[HSE] AgLiTe₂ (No. 62): calculated E_g = 1.32 eV
[GGA-PBEsol] Ac₂La₄B₂N₇ (No. 12): calculated E_g = 0.00 eV
[HSE] WSI4 (I4): calculated E_g = 1.23 eV
[r²SCAN] AuLi₅N₂ (No. 12): calculated E_g = 0.51 eV
[r2SCAN+rVV10] NaCl3 (Pnma): calculated E_g = 2.67 eV
[HSE] NbBr₂F₂ (No. 71): calculated E_g = 2.89 eV
[r2SCANh] Y₂CaH₄O₂ (No. 44): calculated E_g = 3.64 eV
[HSE] Ba3UO6 (R-3): calculated E_g = 4.18 eV
[r2SCAN+rVV10] TaNaSe₂ (No. 194): calculated E_g = 0.69 eV
[HSE] K2NbO3(OH) (Fdd2): calculated E_g = 3.31 eV
[HSE] CuCsO (No. 63): calculated E_g = 2.30 eV
[G0W0 with spin-orbit coupling] rock salt lead monosulfide: calculated E_g = 0.50 eV; vs expt.: band gap = 0.41 eV (cubic, 298 K)
[r2SCAN+rVV10] Pd₅Cs₆Se₁₂ (No. 2): calculated E_g = 0.91 eV
[r2SCAN+rVV10] TaInOBr₄ (No. 5): calculated E_g = 1.00 eV
[r²SCAN] ordered Mg₀.₂₅Zn₀.₇₅O (No. 221): calculated E_g = 1.88 eV; vs expt.: Mg0.25Zn0.75O (alloy, wurtzite, P63mc): band gap = 3.8 eV (film, 300 K, optical absorption)
[HSE] LiNa₃K₂Sb₂ (No. 115): calculated E_g = 1.60 eV
[an optimally tuned hybrid with spin-orbit coupling] ZnGeN2 (I-42d): calculated E_g = 3.22 eV; vs expt.: ZnGeN2 (orthorhombic, Pna21): band gap = 3.3 eV (direct)
[HSE] ScCsF₄ (No. 123): calculated E_g = 8.42 eV
[HSE] Sr₄Sb₂O (No. 107): calculated E_g = 1.57 eV
[HSE] As₂Kr (No. 194): calculated E_g = 2.31 eV
[r²SCAN] PtTcZrSc (No. 216): calculated E_g = 0.00 eV
[HSE] orthorhombic calcium dibromide: calculated E_g = 5.94 eV
[HSE] SnBr₂ (tin dibromide) (No. 62): calculated E_g = 3.40 eV; vs expt.: band gap = 3.4 eV
[HSE] MoO₃·2H₂O (No. 1): calculated E_g = 3.57 eV
[r²SCAN] MoO2 (I4/m): calculated E_g = 0.00 eV
[HSE] ScTlS₂ (No. 194): calculated E_g = 1.44 eV; vs expt.: band gap = 1.51 eV (optical)
[HSE] simmonsite (AlLiNa₂F₆): calculated E_g = 9.93 eV
[r²SCAN] Cu₈Sr₃BaO₁₆ (No. 65): calculated E_g = 0.82 eV
[HSE] LiNH₂ (lithamide) (No. 82): calculated E_g = 5.04 eV
[GW (G0W0@r2SCAN)] RbSeO₂F (No. 9): calculated E_g = 5.99 eV
[r2SCAN+rVV10] TiZnCs₂Se₄ (No. 82): calculated E_g = 1.73 eV
[HSE] PbHgF6 (R-3): calculated E_g = 3.08 eV